First-principles data

Q: What does hybrid DFT (HSE06) give for CuLuSe₂ (#122)?
A: The calculated minimum direct energy gap is 2.65 eV.

Task: estimate the a test of r²SCAN's magnetic order (no splitting calculated) result for AgBF₅ (#85).
Answer: HSE06 mean altermagnetic band splitting 0.000 eV

Q: What does DFT (r2SCAN) give for AlGaV₂Ta₂ (#63)?
A: The calculated Eg is 0.0 eV.

Q: What does r²SCAN+rVV10 give for LaOI (#166)?
A: The volume is 27 Å³ per atom.
Experiment gives LaOI (P4/nmm) a volume of 26.12 Å³/atom (diffraction).

Q: What does hybrid DFT (HSE06) give for RaB₂O₃F₂ (#157)?
A: The total magnetic moment per atom is 0.0 μ_B/atom.

Task: estimate the evGW0 result for LiF·2H2O (I-42d).
Answer: calculated Eg 11.4 eV

Q: What does r²SCAN+rVV10 give for FeCsSe₂ (#15) (element: Fe)?
A: The site-to-site spread in ⁵⁷Fe isomer shift (δ_max − δ_min) is 0.00 mm/s and the QS of ⁵⁷Fe is 0.21 mm/s.

Task: estimate the r²SCAN+U result for Cr₂MgK₄F₁₁ (#15).
Answer: calculated Eg 1.4 eV

Task: estimate the DFT (PBE) result for IrKO₃ (#227).
Answer: ΔEf -1.1 eV per atom

Task: estimate the r²SCAN+U result for CoFeF6 (P4/mmm).
Answer: calculated minimum direct energy gap 2.34 eV

Task: estimate the DFT (r2SCAN) result for Rh₂KP₂ (#139).
Answer: total magnetic moment per atom 0.0 μ_B/atom

Q: What does DFT (PBEsol) give for CrTiAs₂ (#187)?
A: The calculated Eg is 0.0 eV.

Q: What does a test of r²SCAN+U's magnetic order (no splitting calculated) give for MnO₂ (#227)?
A: The HSE06 mean altermagnetic band splitting is 0.000 eV.

Q: What does DFT (PBE) give for TcTaSi (#62)?
A: The total magnetic moment per atom is 0.0 μ_B/atom.

Task: estimate the DFT (r2SCAN) result for MnFe3B (Pmmn).
Answer: total magnetic moment per atom 2.0 μ_B/atom

Task: estimate the DFT (r2SCAN) result for AlCsCl₄ (#62).
Answer: ΔEf -2.1 eV per atom

Task: estimate the DFT (PBE) result for BeCoBaAs₂ (#119).
Answer: ΔEf -0.5 eV per atom

Task: estimate the r²SCAN+rVV10 result for BaPtTe (P213).
Answer: total magnetic moment per atom 0.0 μ_B/atom

Q: What does r²SCAN+rVV10 give for NbSBr (#11)?
A: The total magnetic moment per atom is 0.0 μ_B/atom.

Task: estimate the DFT (PBE) result for V₂LiB₆ (#191).
Answer: volume 8 Å³ per atom

Q: What does DFT (r2SCAN) give for spinel In₂MgS₄?
A: The density ρ is 4.03 g/cm3, the energy above the lowest-energy combination of other phases is -19 meV/atom and the cohesive energy (E_coh) is 3.66 eV per atom.
In experiments on In2MgS4 (Fd-3m), the density is 4.132 g/cm³ (spinel, X-ray density).

Q: What does DFT (PBE) give for PbSnS2 (R-3m)?
A: The ΔEf is -0.5 eV per atom.

Q: What does DFT (r2SCAN) give for KHBPO₅ (#1)?
A: The total magnetic moment per atom is 0.0 μ_B/atom.

Task: estimate the optB86b-vdW result for AlBi₂S₄I (#12).
Answer: ΔEf -0.6 eV per atom